Simulation summary

With optB88-vdW, we obtain for LiBH4 (Pnma) a lattice parameter a of 6.924 Å, a unit-cell parameter b of 4.381 Å and a unit-cell parameter c of 6.618 Å.
With HSE06, we obtain for cubic perovskite lithium barium fluoride (remark: of the electrons alone, at long wavelengths) a refractive index (RI) of 1.56 and a birefringence of 0.000. As measured, it has a refractive index of 1.5 (at 589 nm).
With B3LYP, we obtain for Mo2S3 (P21/m) a magnetic moment of 0.00 μB per atom.
Calculations on Zr2Ag (I4/mmm) with PBEsol yield a unit-cell parameter c of 11.967 Å. Experiment gives Zr2Ag (I4/mmm) a = 3.246, c = 12.004 Å (MoSi2 type).
With BLYP, we obtain for tetragonal barium molybdate a B0 of 52 GPa. Measurements on BaMoO4 (I41/a) find a bulk modulus of 56 GPa (scheelite, high-pressure synchrotron powder X-ray diffraction).
Calculations on BiTeI (P3m1) (on the r2SCAN+rVV10 structure) with PBE0 yield a calculated bandgap of 2.26 eV. Experimentally, BiTeI (P3m1) has a band gap of 0.36 eV (trigonal polar layered, optical spectroscopy).
Calculations on rhenium tetraboride (P63/mmc) with BEEF-vdW yield a cell volume per atom of 8.1 Å3/atom.
Calculations on aragonite-type strontium carbonate with vdW-DF2 yield a lattice parameter a of 6.165 Å, a unit-cell parameter b of 5.210 Å and a unit-cell parameter c of 8.543 Å. Experimentally, it has a = 6.02, b = 5.093, c = 8.376 Å (diffraction, on the paper's own axes).
With SCAN, we obtain for AgBiP2Se6 (R-3) a lattice parameter a of 6.692 Å and a unit-cell parameter c of 41.218 Å. When it is measured, a = 6.652, c = 39.615 Å (293 K, diffraction).
Calculations on CaFe2O4-type strontium indate with BLYP yield a cell volume per atom of 14.2 Å3/atom. Experiment gives SrIn2O4 (Pnma) a volume of 13.10 Å³/atom (diffraction).
With HSE06, we obtain for beta-magnesium molybdate a lattice parameter a of 10.299 Å, a unit-cell parameter b of 9.310 Å, a unit-cell parameter c of 7.026 Å and a lattice angle β of 106.65 degrees.
With r²SCANh, we obtain for KTP-type potassium titanyl arsenate a formation enthalpy of -2.37 eV atom⁻¹.
Calculations on thallium bismuth sulfide (R-3m) with AM05 yield a lattice parameter a of 4.098 Å and a unit-cell parameter c of 21.975 Å. As measured, TlBiS2 (R-3m) has a = 4.15 Å (rhombohedral, hexagonal axes).
With rVV10, we obtain for hexagonal lanthana (P-3m1) a formation enthalpy of -3.63 eV atom⁻¹. In the lab, it shows a formation enthalpy of -1793 kJ/mol (298 K, combustion calorimetry).
With BLYP, we obtain for cubic perovskite strontium germanate a lattice parameter a of 3.897 Å.
With r²SCAN0, we obtain for sphalerite zinc selenide a static k value of 8.7. As measured, ZnSe (F-43m) has a static permittivity of 9.12 (sphalerite, single crystal, clamped (constant strain)).
With vdW-DF-cx, we obtain for NbFeSb (F-43m) a cell volume per atom of 17.1 Å3/atom.
With r²SCAN0, we obtain for cobalt monoboride (Pnma) a cell volume per atom of 7.7 Å3/atom. In experiments on it, the volume is 7.86 Å³/atom (diffraction).
Calculations on barium magnesium fluoride (Cmc21) with PBEsol yield a c33 of 95.7 GPa, a c44 of 22.2 GPa and a c66 of 30.7 GPa.
Calculations on yttrium barium copper oxide (Pmmm) with LDA (remark: the same as without the splitting, since it is a metal in LDA) yield a frequency of the highest optical mode at Γ with LO–TO splitting of 598 cm⁻¹.
With r²SCAN+D3, we obtain for rhodium triarsenide (Im-3) a G (polycrystalline average) of 86.0 GPa, an E_iso of 212 GPa, an isotropic Poisson ratio ν of 0.235, a c11 of 258 GPa, a c12 of 71.5 GPa and a c13 of 71.5 GPa.
With r²SCAN, we obtain for neodymium phosphate (P21/c) a static k value of 10.9. In the lab, NdPO4 (P21/c) shows a static permittivity of 10.3 (ceramic, microwave frequency).
With revPBE, we obtain for β-iron monoboride a lattice parameter a of 5.446 Å, a unit-cell parameter b of 2.955 Å and a unit-cell parameter c of 4.011 Å. In the lab, it shows a = 5.51, b = 2.95, c = 4.06 Å (powder, room-temperature XRD, on the paper's own axes).
Calculations on ytterbium arsenide (Fm-3m) with PBE yield a magnetic moment of 0.00 μB per atom.